DFT results

[vdW-DF3-opt2] ordered Nb0.25Ta0.75B (space group Pmm2): E_form = -0.8 eV atom⁻¹
[LDA] Fe5Ga2Al (space group I4/mmm), spins ferromagnetic: total magnetic moment per atom = 0.9 μ_B/atom
[r2SCAN] GeSiCSn (space group I212121): CBM effective mass = 0.36 m0
[HSE06] CaLaFe4Ge4 (space group P4/mmm) (remark: doubtful: the cell isn't fully relaxed): theoretical bandgap energy = 0.0 eV
[MACE-MPA-0 (machine-learned potential)] Ru4Rh2NiAl7 (space group C2/m), at 6 GPa: atomic volume = 13 A^3/atom
[mTASK] GdOH (space group R-3m), -1.5% biaxial strain in the (0001) plane: total magnetic moment per atom = 2.3 μ_B/atom
[HSE06+D3] C18H8N4O2 (space group C2/m), at 0.5 GPa: atomic volume = 10 A^3/atom [measured: C18H8N4O2 (C2/m) at ambient pressure: volume = 10.04 Å³/atom (296 K, diffraction)]
[PET-OMat-S (machine-learned potential)] Fe7Mn (space group Pmmm): E_form = 0.0 eV atom⁻¹
[PET-OMat-S (machine-learned potential)] rhombohedral perovskite LaAlO3, +1% biaxial strain in the (10-10) plane: energy relative to the unstrained structure = 1.341 meV per atom, average in-plane stress (tensile positive) = 2.920 GPa
[r2SCAN] La2Pt8P (space group Amm2), +2.4% uniaxial strain along [100]: atomic volume = 19 A^3/atom
[r2SCAN] Rb4RuO4 (space group C2/m): total magnetic moment per atom = 0.2 μ_B/atom
[MACE-MPA-0 (machine-learned potential)] Sc6Ru4CuAu (space group I4/mmm), +4.5% shear strain between [100] and [001]: energy relative to the unstrained structure = 5.051 meV per atom, shear stress = 2.120 GPa
[r2SCAN] KBi2NbO6 (space group C2/m): mean first-shell distance at the Bi site = 2.479 Å
[HSE06+D3(BJ)] TaMo3S7Se (space group P3m1): theoretical bandgap energy = 0.0 eV
[AM05] Nb5C4N (space group R-3m) (remark: doubtful: it includes the strain energy of another functional's geometry): E_form = -0.8 eV atom⁻¹
[r2SCAN] La2Ti2O5Se2 (space group I4/mmm), on the lattice of La2Hf2O5Se2: photon energy at which the absorption coefficient reaches 10 μm⁻¹ = 2.514 eV, reflectance (589 nm) = 22.68 %, index of refraction n for 589 nm light = 2.798, extinction coefficient k at 589 nm = 0.225, index of refraction n for 193 nm light = 1.873, extinction coefficient k at 193 nm = 1.499